Calculated properties

## TaMoSe4 (space group Cm)
PBE+D3(BJ) results
atomic volume: 20.3 Å³/atom

## ordered Ga0.5Al0.5N (space group #156), neutral Ga-on-Al antisite (Ga_Al) (site 2 of 3), pure-element reservoirs, 48-atom supercell
PET-OMat-S (machine-learned potential) results
defect formation energy: 1.88 eV

## cobalt disilicide (space group #164)
GGA-PBE results
near-Fermi-level density of states (DOS, window half-width ≈ 0.2 eV): 0.556 states/eV per atom
mean magnitude of the group velocity on the Fermi surface: 4.351 10⁵ m/s

## Ga2AlPAs2 (space group P3m1)
PET-OMAD-S+D3(BJ) (machine-learned potential) results
atomic volume: 21.3 Å³/atom

## (100)-oriented BiSi2NbO8 surface (space group #119), 3.4 Å thick
PBE0@PBE results
valence band maximum below the vacuum level: 7.84 eV

## WSSe (space group #160), isolated sheet, layer count 2
HSE06@PBE results
remark: doubtful
E_vac − E_CBM: 4.26 eV

## aluminium arsenide
LDA results
computed largest energy gap near the Fermi level: 1.558 eV
computed HOMO-LUMO energy gap ΔE_HL: 1.558 eV
experimental value: band gap = 2.16 eV (cubic, indirect)

## ordered SrHf0.5Zr0.5O3 (space group #123)
GGA-PBEsol results
atomic volume: 13.9 Å³/atom

## hcp nickel
r2SCAN+rVV10 results
near-Fermi-level density of states (DOS, window half-width ≈ 0.2 eV): 1.683 states/eV per atom
mean magnitude of the group velocity on the Fermi surface: 2.359 10⁵ m/s
spin polarization ratio near the Fermi energy: -82.63 %
largest local spin magnetic moment μ_spin: 0.693 μ_B
experimental value: Ni (Fm-3m): ordered moment = 0.6 μB (for Ni, reduced to saturation at 0 K)

## W3Mo2Si10 (space group C2/m), neutral Mo vacancy, 30-atom cell
GGA-PBEsol results
remark: doubtful: the average over energy may be far from the value at the Fermi level itself, and can even change the other way
near-Fermi-level density of states (DOS, window half-width ≈ 0.4 eV): 0.159 states/eV per atom

## (11-20)-oriented 2H-zinc monosulfide surface, 7.6 Å thick
GGA-PBEsol results
surface energy: 0.47 J/m²

## (010)-oriented Ti2Hf surface (space group #12), 9.2 Å thick
GGA-PBE results
surface energy: 1.82 J/m²

## (001)-oriented orthorhombic sodium borofluoride surface, 13.8 Å thick
HSE06@PBE results
computed E_g (direct): 10.34 eV

## As2Sb2S3Te3 (space group C2/m), (010) surface, 6.0 Å film
GGA-PBE results
valence band maximum below the vacuum level: 4.73 eV

## Ni2PtCo3Fe2 (space group #47), Mn-for-Fe substitution (Mn_Fe) (next to 4 Co, 4 Ni and 4 Pt), dopant: Mn, 25%
GGA-PBEsol results
length of lattice vector a: 3.588 Å
unit cell dimension b: 3.597 Å
lattice parameter c: 7.014 Å
average distance from the dopant site to its 12 nearest neighbors: 2.570 Å
per-atom volume change ΔV/V_0: 0.374 %

## (001)-oriented FeAgAs surface (space group #129), 6.0 Å thick
GGA-PBEsol results
remark: doubtful
near-Fermi-level density of states (DOS, window half-width ≈ 0.2 eV): 0.547 states/eV per atom